Calculated properties

rhombohedral Ge$_{3}$Si$_{6}$C$_{5}$ (space group R3m), at p = 3 GPa
functional: v2-sregTM
density of states within about 0.4 eV of the Fermi level: 0.245 states/eV per atom

tetragonal WZnAl$_{2}$ (space group I-4m2)
functional: DFT (PBEsol)
energy of formation: -0.09 eV per atom

hexagonal lithium cobaltate (space group P63/mmc)
functional: AM05
elastic constant C33: 269.2 GPa
elastic constant C44: 5.17 GPa
Poisson's ratio (Hill average): 0.377
experiment: LiCoO2 (R-3m): Poisson's ratio = 0.24 (pulse-echo ultrasound)

rhombohedral K$_{2}$NaYCl$_{6}$ (space group R-3), biaxial ε$_{∥}$ = -3%, (0001) plane
functional: HSE06 hybrid DFT
calculated band gap: 6.82 eV

hexagonal LiNbTe$_{2}$ (space group P6$_{3}$/mmc)
functional: PET-MAD-S 1.6 (machine-learned potential)
volume: 22.9 Å³ per atom

tetragonal Ir$_{4}$CoAl$_{5}$ (space group P4/mmm), biaxial ε$_{∥}$ = +1.2%, (001) plane
functional: SevenNet-0 (machine-learned potential)
energy relative to the unstrained cell: 0.688 meV/atom
mean in-plane stress, positive in tension: 0.728 GPa

Hf4Mn2Fe3Co3 (space group R-3m)
functional: PBEsol+DMFT
largest lasting moment of a d shell in the paramagnet: 1.370 μB
largest instantaneous moment of a d shell: 2.388 μB
mass enhancement of the quasiparticles: 1.966

tetragonal SrMg$_{2}$Ir$_{4}$Si$_{4}$ (space group I-42m), at p = 5 GPa
functional: MACE-MPA-0 (machine-learned potential)
volume: 17.6 Å³ per atom

orthorhombic C$_{4}$H$_{6}$I$_{2}$N$_{2}$Zn (space group Cmcm), at p = 0.5 GPa
functional: r2SCAN+D3(BJ)
lowest optical phonon at the zone centre (negative if imaginary): -176.7 cm⁻¹

tetragonal K$_{3}$NiO$_{2}$ (space group P4$_{2}$/mnm)
functional: rSCAN
net moment: 0.17 μB per atom

tetragonal MnCo$_{2}$In$_{3}$ (space group P4/mmm)
functional: DFT-LDA
net moment: 0.41 μB per atom

tetragonal Ta$_{8}$CP$_{3}$ (space group P422)
functional: DFT (PBEsol)
density of states within about 0.4 eV of the Fermi level: 0.557 states/eV per atom

MoGe2 (space group P6222), +1.5% biaxial strain in the (0001) plane, other dimensions held
functional: PET-OMAD-S (machine-learned potential)
energy relative to the unstrained cell: 7.568 meV/atom
mean in-plane stress, positive in tension: 5.260 GPa

tetragonal MgPb$_{4}$SSe$_{4}$ (space group I4/m), at p = 1.5 GPa
functional: DFT (PBEsol)
mean electron mass: 0.19 electron masses

tetragonal Cs$_{2}$RhF$_{5}$ (space group P4/mmm)
functional: HSE06 hybrid DFT
remark: doubtful: it includes the strain energy of another functional's geometry
energy of formation: -2.44 eV per atom

tetragonal EuAg$_{2}$Si$_{2}$ (space group I4/mmm), biaxial ε$_{∥}$ = -0.8%, (110) plane
functional: DFT (PBEsol)
density of states within about 0.2 eV of the Fermi level: 1.353 states/eV per atom
spin polarisation near the Fermi level: 79.78 %
largest spin moment on one atom: 6.453 μB
energy relative to the unstrained cell: 1.253 meV/atom
mean in-plane stress, positive in tension: -1.362 GPa

tetragonal TiMoCo$_{3}$Pt$_{3}$ (space group P-4m2)
functional: r2SCAN-L
density of states within about 0.2 eV of the Fermi level: 0.774 states/eV per atom
spin polarisation near the Fermi level: -34.94 %
largest spin moment on one atom: 1.591 μB

trigonal Co$_{5}$Cu$_{4}$Ge$_{2}$Sb (space group P3m1)
functional: r2SCAN meta-GGA
net moment: 0.54 μB per atom

ZnCdTaN3 (space group Cm)
functional: DFT (PBEsol)
calculated smallest direct gap: 1.882 eV

AlPO4 (space group P6422), +1% biaxial strain in the (0001) plane
functional: DFT-LDA
calculated smallest direct gap: 5.469 eV

ZnCu2GeSe4 (space group I-4)
functional: DFT-LDA
calculated band gap: 0.00 eV
experiment: band gap = 1.38 eV (powder, diffuse reflectance)

trigonal VSnS$_{3}$Se (space group P3m1)
functional: DFT-LDA
remark: doubtful: it includes the strain energy of another functional's geometry
energy of formation: -0.43 eV per atom

monoclinic Sr$_{2}$ZnPBi (space group P2$_{1}$/m)
functional: DFT (PBEsol)
volume: 29.9 Å³ per atom

monoclinic TiPtTe$_{4}$ (space group P2/m)
functional: r2SCAN+D3(BJ)
volume: 26.8 Å³ per atom